{"compound": "Pb₃Hf₂TiO₉", "space_group": "P3m1, No. 156", "system": "neutral titanium on the lead site (site 1 of 3), 30 atoms/cell", "method": "LDA+U", "calculated largest gap near EF [eV]": 1.806, "calculated HOMO-LUMO gap [eV]": 0.000}
{"compound": "Sr2FeNbO6", "space_group": "P21/c", "system": "neutral O vacancy (site 3 of 3), 40-atom cell", "method": "HSE", "remark": "not the ground state", "calculated largest gap near EF [eV]": 1.099, "calculated HOMO-LUMO gap [eV]": 0.000, "total magnetic moment per cell [μB]": 18, "largest local magnetic moment (spin contribution) [μB]": 4.121, "lab value": "undoped Sr2FeNbO6 (cubic double perovskite, Fm-3m): band gap 2.06 eV"}
{"compound": "Na₃NbS₂Se₂", "space_group": "Fmm2, No. 42", "system": "neutral niobium on the sodium site (14-fold site), 32 atoms/cell", "method": "PBE0-1/3", "remark": "doubtful", "calculated largest gap near EF [eV]": 2.092}
{"compound": "Cd₂OS", "space_group": "P3m1, No. 156", "method": "HSE", "calculated largest gap near EF [eV]": 0.626, "calculated HOMO-LUMO gap [eV]": 0.626}
{"compound": "Cs₂AsBr₅", "space_group": "I4mm, No. 107", "system": "potassium at the cesium position, site fraction 1/8", "method": "HSE", "calculated largest gap near EF [eV]": 3.516, "calculated HOMO-LUMO gap [eV]": 3.516}
{"compound": "Ca₂SnS₄", "space_group": "Ama2, No. 40", "system": "neutral tin monovacancy, 28 atoms/cell", "method": "DD-r²SCANH+SOC", "calculated largest gap near EF [eV]": 2.804, "calculated HOMO-LUMO gap [eV]": 2.804, "lab value": "undoped Ca2SnS4 (orthorhombic): band gap 2.32 eV"}
{"compound": "Ga₂AlN₃", "space_group": "Pm, No. 6", "system": "neutral aluminum on the gallium site (site 3 of 4), 24 atoms/cell", "method": "LDA", "calculated largest gap near EF [eV]": 2.711, "calculated HOMO-LUMO gap [eV]": 2.711, "lab value": "Ga2AlN3 (alloy, P63mc): band gap 4.09 eV (film, photoluminescence peak)"}
{"compound": "Y2Sc3InN6", "space_group": "Pmmm", "system": "Si substituting for In, 1 in 4", "method": "vdW-DF3-opt1", "calculated largest gap near EF [eV]": 0.576, "calculated HOMO-LUMO gap [eV]": 0.000}
{"compound": "α-arsenic telluride", "method": "SCAN+rVV10", "calculated largest gap near EF [eV]": 0.529, "calculated HOMO-LUMO gap [eV]": 0.529, "lab value": "band gap 1.0 eV (monoclinic, 0 K)"}
{"compound": "GaAl₇N₈", "space_group": "Fmm2, No. 42", "system": "neutral gallium on the aluminum site (site 3 of 4), 64 atoms/cell", "method": "HSE", "calculated largest gap near EF [eV]": 4.311, "calculated HOMO-LUMO gap [eV]": 4.311}
{"compound": "molybdenum dichloride dioxide", "system": "free-standing 2D crystal", "method": "LAK", "calculated largest gap near EF [eV]": 2.697, "calculated HOMO-LUMO gap [eV]": 2.697}
{"compound": "AuBiOSe", "space_group": "P2₁, No. 4", "system": "nitrogen at the oxygen position (site 1 of 2), site fraction 1/8", "method": "GGA-PBEsol", "calculated largest gap near EF [eV]": 0.574, "calculated HOMO-LUMO gap [eV]": 0.000}
{"compound": "1T-titanium disulfide", "method": "HSE06+D3(BJ)", "calculated largest gap near EF [eV]": 0.423, "calculated HOMO-LUMO gap [eV]": 0.423, "lab value": "band gap 0.2 eV (approximate, degenerate semiconductor)"}
{"compound": "cubic zinc peroxide", "system": "selenium at the oxygen position, site fraction 1/32", "method": "LDA", "calculated largest gap near EF [eV]": 1.962, "calculated HOMO-LUMO gap [eV]": 1.962, "lab value": "ZnO2 (Pa-3): band gap 4.5 eV (nanostructure, optical measurement)"}
{"compound": "Zn₈SSe₇", "space_group": "P1, No. 1", "method": "M06", "calculated largest gap near EF [eV]": 3.126, "calculated HOMO-LUMO gap [eV]": 3.126}
{"compound": "InGa₄Al₃P₈", "space_group": "P4̄m2, No. 115", "system": "neutral indium on the aluminum site (site 2 of 2), 32 atoms/cell", "method": "AM05", "calculated largest gap near EF [eV]": 1.425, "calculated HOMO-LUMO gap [eV]": 1.425}